Computed values

Hf2ZrN (space group R-3m) / r2SCAN / volume 17.5 Å³/atom
Mg1 Sb4 Te7 (space group P-3m1) / optB86b-vdW / volume 31.7 Å³/atom
yttrium tungsten oxide Y2W2O7 (space group Cm) / r²SCAN+rVV10 / volume 11.9 Å³/atom
lanthanum gold germanide La4AuGe3 (space group Pmm2) / r2SCAN / volume 27.5 Å³/atom
Hf-Ga compound HfGa2 (space group I41/amd) / r2SCAN / volume 17.2 Å³/atom; vs experimental value: volume = 17.36 Å³/atom (diffraction)
Ba1 C1 F2 O3 Zn1 (space group P63/m) / r2SCAN / volume 12.5 Å³/atom; vs experimental value: volume = 12.56 Å³/atom (diffraction)
potassium lead vanadium oxide KPbVO4 (space group Pnma) / r2SCAN / volume 16.1 Å³/atom
LaAsTe (space group Pnma) / r2SCAN / volume 28.9 Å³/atom; vs experimental value: volume = 28.05 Å³/atom (153 K, diffraction)
tantalum vanadium carbide TaV3C (space group Pnma) / PBEsol / volume 11.9 Å³/atom
hafnium selenide HfSe5 (space group Cmcm) / r²SCAN+rVV10 / volume 26.0 Å³/atom
Ca4Fe3CrO10 (space group P21/c) / r²SCAN+U / volume 12.3 Å³/atom
Ca-Pd-Bi compound CaPd3Bi2 (space group C2/m) / r2SCAN / volume 21.9 Å³/atom